| compound | space group | system | functional | remark | result | measured |
|---|---|---|---|---|---|---|
| Ag4Au2TaNbS8 | P-4m2 | -2% biaxial strain in the (001) plane | TASK | - | calculated smallest direct gap 2.110 eV | - |
| BeCaSSe | P3m1 | - | HSE06@PBE | - | calculated smallest direct gap 2.614 eV | - |
| RbInSnBr6 | P312 | - | LDA | - | calculated smallest direct gap 2.156 eV | - |
| Sn2P2Te5 | P-3m1 | - | r2SCAN+rVV10+SOC | doubtful: the gap is so narrow that the bands may be crossed or inverted | calculated smallest direct gap 0.143 eV | - |
| NaBiTi₂O₆ | P4mm | - | TASK | - | calculated smallest direct gap 3.435 eV | Bi0.5Na0.5TiO3 (rhombohedral perovskite, R3c): band gap = 3.3 eV |
| CrN₂ | P6̄m2 | - | r2SCAN | - | calculated smallest direct gap 0.927 eV | - |
| SnTiO₃ | P2₁/m | in the PbTiO₃ lattice | LC-ωPBE | - | calculated smallest direct gap 8.230 eV | - |
| MgCN2 | P63/mmc | at 4.5 GPa | HSE06 | - | calculated smallest direct gap 5.355 eV | - |
| ordered InPSTe₂.₅Se₀.₅ | P1 | uniaxially strained by -0.5% along [010] | HSE06 | - | calculated smallest direct gap 1.421 eV | - |
| B3N2P | Imm2 | -1% biaxial strain in the (100) plane | GFN1-xTB (tight binding) | - | calculated smallest direct gap 3.990 eV | - |
| Na4Be4AsP3 | I4mm | - | evGW@r2SCAN | - | calculated smallest direct gap 2.715 eV | - |
| Cd3S2Te | Imm2 | - | HSE06 | - | calculated smallest direct gap 1.410 eV | - |
| Pd3MgO6 | Cmmm | - | r2SCAN | - | calculated smallest direct gap 0.513 eV | - |
| YCuHfS₄ | Imma | - | HSE06 | - | calculated smallest direct gap 0.989 eV | - |
| Ba₃Sr₃P₃ICl₂ | Cm | biaxially strained by -1.2% in the (001) plane | HSE06 | - | calculated smallest direct gap 2.139 eV; energy relative to the unstrained cell 1.958 meV/atom; mean in-plane stress, positive in tension -0.762 GPa | - |
| hexagonal CdTe | - | uniaxially strained by -0.5% along [0001] | r2SCAN | - | calculated smallest direct gap 1.233 eV | CdTe (P63mc): band gap = 1.47 eV (film, UV-Vis absorption) |
| ordered SnS₀.₂₅Se₀.₅Te₀.₂₅ | C2/m | - | r2SCAN0 | - | calculated smallest direct gap 0.219 eV | - |
| MgBeSn₂P₂As₂ | P1 | biaxially strained by +1% in the (001) plane | DD-r2SCANH | - | calculated smallest direct gap 1.607 eV | - |
| NaIn₃P₂Te₂ | P4̄m2 | - | HISS+SOC | - | calculated smallest direct gap 1.482 eV | - |
| SrGeTa₂O₈ | C2/m | - | DSH | - | calculated smallest direct gap 7.960 eV | - |
| KCuInGaTe₄ | I4̄ | - | HISS+SOC | doubtful: it relaxed to a cell whose proportions differ from the given one's by over 8% | calculated smallest direct gap 1.143 eV; hole mass (harmonic mean over directions) 0.335 m_e | - |
| TlHfS₂Cl | P2₁/m | uniaxially strained by -1.5% along [010] | HSE06 | - | calculated smallest direct gap 2.191 eV | - |
| ordered NaAlS₀.₅Se₁.₅ | C2 | - | DSH | - | calculated smallest direct gap 4.808 eV | - |
| PbMg4Te2Se3 | Cm | - | GW (G0W0 from PBEsol) | - | calculated smallest direct gap 2.965 eV | - |
| Mg7CdO8 | R-3m | on the lattice of Mg7ZnO8 | PBEsol | - | calculated smallest direct gap 2.780 eV | - |
| Cs4OI2 | I4/mmm | - | AM05 | - | calculated smallest direct gap 1.130 eV | - |
| In₂Si₂S₃O₃ | P1 | uniaxially strained by +2% along [001] | HSE06 | - | calculated smallest direct gap 2.880 eV; energy relative to the unstrained cell 2.090 meV/atom; uniaxial stress, positive in tension 1.925 GPa | - |
| VMnAl2 | F-43m | -2% uniaxial strain along [110] | HISS | - | calculated smallest direct gap 0.496 eV; energy relative to the unstrained cell -6.366 meV/atom; uniaxial stress, positive in tension 3.791 GPa | - |
| Mo₃Te₅Se | R3 | - | HSE06 | - | calculated smallest direct gap 0.813 eV | - |
| RbC₂N₂Br | C2/m | - | evGW@r2SCAN | - | calculated smallest direct gap 9.394 eV | - |
| MgLa2GeO6 | R-3 | - | BLYP | - | calculated smallest direct gap 4.582 eV | - |
| Mg₃NAs | Pm3̄m | in the Mg₃NSb lattice | DD-r2SCANH | - | calculated smallest direct gap 1.858 eV | - |